First-principles data

Calculations on Fe3Mn3Pt2 (R-3m) (pressurized to 3 GPa) with PET-OMat-S (machine-learned potential) (remark: not the ground state) yield a cell volume per atom of 13.1 Å3/atom. Calculations on GeNi2SiTi2 (P21/m) (pressurized to 12 GPa) with PET-OMat-S (machine-learned potential) yield a cell volume per atom of 12.7 Å3/atom. Calculations on PbHg4SSe4 (R3m) with MACE-MPA-0 (machine-learned potential) yield a cell volume per atom of 25.0 Å3/atom. With PBEsol, we obtain for Be4CdS3Te2 (Imm2) a cell volume per atom of 19.1 Å3/atom. With LDA, we obtain for Ca3In2O6 (I4/mmm) (pressurized to 6 GPa) a cell volume per atom of 13.2 Å3/atom. Calculations on PSb3Ti (Pm) (+2% axial strain in the [010] direction) with HSE06 yield a cell volume per atom of 23.7 Å3/atom. Experiment gives C12H6Se6 (C2/c) at ambient pressure a volume of 16.01 Å³/atom (295 K, diffraction). Calculations on C12H6Se6 (C2/c) (pressurized to 4 GPa) with rVV10 yield a cell volume per atom of 12.7 Å3/atom. Calculations on Ni4PdPt3 (Pmm2) with MACE-MPA-0 (machine-learned potential) yield a cell volume per atom of 13.5 Å3/atom.